DFT results

| crystal | space group | case | theory | remark | result | observed |
|---|---|---|---|---|---|---|
| quartz-type BeF₂ | P3₁21 | +1.5% [112̄0]/[0001] shear strain | DFT-PBE | - | energy relative to the unstrained structure 0.237 meV per atom; shear stress 0.412 GPa | - |
| TaTi3Si4 | Pmmm | - | RPBE | doubtful: it includes the strain energy of another functional's geometry | E_f -0.42 eV atom⁻¹ | - |
| 1T'-MoTe₂ | - | - | PBE+D3(BJ) | - | lattice parameter a 6.335 Å; cell length b 3.470 Å; c lattice constant 13.27 Å; ρ 8.018 g/cm^3; mean nearest-neighbor separation 2.729 Å; lattice parameter β (conventional cell) 94.00 ° | a = 6.32, b = 3.469, c = 13.86 Å (1T' monoclinic, single crystal, 300 K, single-crystal X-ray diffraction, on the paper's own axes), density 7.67 g/cm³ (β, monoclinic) |
| VMoBr6 | P-31m | - | vdW-DF-cx | - | E_f -1.02 eV atom⁻¹ | - |
| Al1 N6 Sc5 | P2/m | [001] axis strained uniaxially by -2% | DFT-PBEsol | - | lattice parameter a 5.434 Å; cell length b 3.132 Å; c lattice constant 7.486 Å; ρ 4.377 g/cm^3; mean nearest-neighbor separation 2.176 Å; shortest N nearest-neighbour distance 2.129 Å | - |
| Hg1 Mn1 S1 Se1 | Cm | (001) plane strained biaxially by +4.5% | DFT-PBEsol | - | lattice parameter a 7.304 Å; cell length b 4.316 Å; c lattice constant 6.471 Å; ρ 5.968 g/cm^3; mean nearest-neighbor separation 2.454 Å; shortest Mn nearest-neighbour distance 2.355 Å | - |
| Au2 I2 P1 Te3 | Pm | (001) plane strained biaxially by -2% | DFT-PBE | - | density of electronic states g(E) within roughly 0.2 eV on either side of the Fermi level 0.329 states/eV per atom; energy relative to the unstrained structure 5.277 meV per atom; ⟨σ∥⟩ (tension positive) -1.383 GPa | - |
| Cu2 H2 Th1 | P6/mmm | - | r2SCAN+rVV10 | - | calculated band gap 0.00 eV | - |
| Ga1 In1 N2 | R3m | - | HSEsol | - | calculated band gap 1.06 eV | In0.5Ga0.5N (alloy, wurtzite, P63mc): band gap 1.75 eV (film, 295 K, optical absorption) |
| Co1 Ge2 Ni1 Ti2 | Pmn2₁ | (001) in-plane biaxial strain of +2.4%, no out-of-plane cell relaxation | DFT-PBE | - | mean nearest-neighbor separation 2.488 Å; shortest Co nearest-neighbour distance 2.397 Å; longest Co–X distance (X = first-shell neighbor) 2.438 Å | - |
| Cu1 Zr1 | Cm | - | DFT-PBEsol | - | lattice parameter a 6.436 Å; cell length b 8.162 Å; c lattice constant 5.301 Å; ρ 7.618 g/cm^3; mean nearest-neighbor separation 2.611 Å; lattice parameter β (conventional cell) 104.3 ° | Cu1 Zr1 (amorphous): density 7.3 g/cm³ (metallic glass) |
| Ti1 W1 | Cmmm | - | DFT-PBEsol | - | volume 15.6 Å3/atom | - |
| Ce1 O2 S1 Ti1 | P4/mmm | - | MACE-MPA-0 (machine-learned potential) | - | volume 14.8 Å3/atom | - |
| Bi2Te2Se | - | sheet, +3% biaxial strain in its plane | HSE06@PBE | - | calculated band gap 1.26 eV | - |
| Al1 In2 Sb3 | I4̄m2 | - | PBE+D3 | - | K0 45 GPa | - |
| δ′-LiAl3 | Pm-3m | - | PBEsol+D3(BJ) | - | lowest zone-centre optic mode frequency (negative when imaginary) 228.6 cm^-1 | - |
| C1 Ga1 Ge1 V1 | P3m1 | under 4.5 GPa pressure | revPBE | doubtful | largest local magnetic moment (spin contribution) 0.412 Bohr magnetons | - |
| Mg3 O8 Zn5 | P3m1 | (112̄0) in-plane biaxial strain of +2%, no out-of-plane cell relaxation | PBE+D3(BJ) | - | calculated band gap 1.29 eV | - |
| Al1 Au1 N2 | R3m | - | DFT-PBE | - | lowest zone-centre optic mode frequency (negative when imaginary) 104.2 cm^-1 | - |
| Li1 O2 V1 | I4₁/amd | - | DFT-PBEsol | - | magnetization M 0.00 μB per atom | - |
| Li4 O8 Se1 Te1 | Amm2 | (001) in-plane biaxial strain of +3%, no out-of-plane cell relaxation | DFT-PBEsol | - | energy relative to the unstrained structure 5.433 meV per atom; ⟨σ∥⟩ (tension positive) 2.830 GPa | - |
| Ge5C | P-62m | - | GFN1-xTB (tight binding) | - | lowest zone-centre optic mode frequency (negative when imaginary) 60.70 cm^-1 | - |
| Cs2LiFeF6 | P-3m1 | - | DFT-PBE | - | E_f -2.65 eV atom⁻¹ | - |
| Mo1 Re1 S4 | - | free-standing 2D crystal, uniaxially strained in-plane by +0.5%, normal to a shortest lattice vector | DFT-PBE | - | WF 4.47 eV | - |